compound	space group	case	functional	remark	result	experiment
Si4Sn3Ge	P-43m	-	LDA	-	density of states within about 0.4 eV of the Fermi level 0.028 states/eV per atom	-
Zr2IrP	P21/m	(010) slab, 5.7 Å thick layer	r2SCAN	-	density of states within about 0.2 eV of the Fermi level 0.838 states/eV per atom	-
Ga6PSb5	C2	-	LDA	doubtful: it includes the strain energy of another functional's geometry	formation energy -0.17 eV per atom	-
Sc2PdGa3	P63/mmc	-	HSE06	-	density of states within about 0.4 eV of the Fermi level 0.594 states/eV per atom	-
Al5N4As	Cm	-	BLYP	-	density of states within about 0.4 eV of the Fermi level 0.094 states/eV per atom	-
CoNi2Cu2Al5	P4mm	Mn substitutional on Cu (MnCu) (next to 8 Al, 5 Cu and 1 Ni), 1-in-8 replacement	r2SCAN	-	density of states within about 0.4 eV of the Fermi level 0.336 states/eV per atom; spin polarisation near the Fermi level -7.02 %; largest spin moment on one atom 2.365 μB	-
In5Al3P7As	R3m	neutral In vacancy (VIn) (site 2 of 5), 64-atom supercell, referenced to the pure elements	vdW-DF	doubtful: it includes the strain energy of another functional's geometry	formation energy 3.11 eV	-
LaCo2	P6/mmm	(11-20) slab, 7.8 Å thick layer	HSE06	doubtful: the cells may be in different spin or electronic states, so their differences needn't come from the stated change	density of states within about 0.2 eV of the Fermi level 0.365 states/eV per atom; spin polarisation near the Fermi level 39.69 %; largest spin moment on one atom 1.999 μB	-
Pb2STe	R-3m	neutral Pb-on-Te antisite, 32-atom cell	r2SCAN	-	net spin moment of the cell 1.998 μB; largest spin moment on one atom 0.375 μB	-
La5RuSn2	Pbam	(010) slab, 12.5 Å thick layer	HSE12s	doubtful: it includes the strain energy of another functional's geometry	surface energy 0.85 J/m²	-
CaCu3Ge4O12	Im-3	-	PBEsol+U	-	largest spin moment on one atom 0.687 μB	ordered moment = 1.1 μB (polycrystal, for Cu, 5 K, SQUID saturation magnetization per Cu)
Hf3TiS4Se4	-	Nb substitutional on Hf (NbHf) (site 2 of 3) in a sheet, 1-in-9 replacement	HSE06	-	calculated gap between filled and empty levels 0.570 eV	-
Hf5NbIn2	I4/mmm	(100) slab, 6.5 Å thick layer	PBEsol	-	surface energy 1.73 J/m²	-
Zr2Br3Cl3	P-62m	neutral Zr vacancy (VZr), 24-atom host supercell	r²SCAN+D3(BJ)	-	mean outward shift of the defect site's first shell of neighbours -0.065 Å; largest shift of a host atom 0.438 Å	-
LaAg2Zn	-	(11-20) film, approximately 11 Å thick, indexed in the ordered unit cell, with Au on the outermost Ag sites	PBEsol	-	mean distance to the nearest neighbour 2.772 Å; height between the outermost atoms 9.070 Å; distance from a replaced site to the nearest atom of the rest of the film 2.680 Å	-
avogadrite (potassium fluoborate)	-	(100) slab, 13.0 Å thick layer	HSE06	-	surface energy 0.20 J/m²	-
Fe3Sn	Pm-3m	-	PBEsol	-	magnetic moment 1.72 μB per atom	Fe3Sn (P63/mmc): net moment = 1.7 μB/atom (at 2 K, by SQUID magnetometry, on a single crystal)
Sc5Co2	C2/c	(001) slab, 15.8 Å thick layer	r2SCAN	-	mean distance to the nearest neighbour 2.454 Å; distance between the film's outermost nuclei 14.55 Å; shortest distance between two atoms 2.296 Å	-
Sc4C2F3	-	B substitutional on C (BC) in a sheet, 1-in-8 replacement	r2SCAN	-	work function 3.62 eV	-
Fe6Pt3PdNi2	P4/mmm	-	PBEsol+DMFT	-	largest lasting moment of a d shell in the paramagnet 2.574 μB; largest instantaneous moment of a d shell 2.793 μB	-
Na3LiAu4Br8	R-3m	-	PBEsol	-	formation energy -0.84 eV per atom	-
Mg2YSc3Pd6	I4mm	-	MACE-MPA-0 (machine-learned potential)	-	bulk modulus 90 GPa	-
FrNa2SbS4	I-42m	(100) slab, 11.0 Å thick layer	TASK	-	ionization energy 6.02 eV	-
CdHg2SeTe2	Imm2	(100) slab, 6.8 Å thick layer	HSE06	doubtful: it includes the strain energy of another functional's geometry	surface energy 0.20 J/m²	-
Cd3HgS2Te2	P3m1	(11-20) slab, 6.5 Å thick layer	HSE06	-	surface energy 0.20 J/m²	-
HgBa2CuO4	P4/mmm	neutral Hg vacancy (VHg), 32-atom host supercell	r2SCAN	-	mean outward shift of the defect site's first shell of neighbours 0.646 Å; largest shift of a host atom 0.646 Å	-
Sc4C2SSe	P-6m2	Si substituting for C, 1 in 8	r²SCAN+SOC	-	density of states within about 0.4 eV of the Fermi level 0.105 states/eV per atom	-
Sr4IrO6	R-3c	-	optB88-vdW	-	largest spin moment on one atom 0.577 μB	-
GaAl6As6Sb	Cm	-	PBEsol	-	calculated widest gap near the Fermi level 0.951 eV; calculated gap between filled and empty levels 0.951 eV	-
MgAg2Zn	Fm-3m	(110) surface, 6.8 Å film	vdW-DF3-opt2	doubtful: it includes the strain energy of another functional's geometry	surface energy 1.00 J/m²	-
Be2HgZnTe2Se2	Cm	-	MACE-MPA-0+D3(BJ) (machine-learned potential)	-	volume 23.6 Å³ per atom	-
Ba2MgAu	-	(110) film, with a thickness of about 8 Å, orientation given in the ordered crystal's own axes	rev-vdW-DF2	-	density of states within about 0.2 eV of the Fermi level 1.132 states/eV per atom	-